Computed values

Calculations on C3NSc8 (R-3m, no. 166) with r2SCAN yield a bulk elastic modulus of 95 GPa.

Calculations on cubic barium stannate with HSE06 yield a calculated smallest direct gap of 3.08 eV. Experimentally, it has a smallest direct gap of 3.57 eV (cubic perovskite, single crystal, 300 K, STEM-EELS).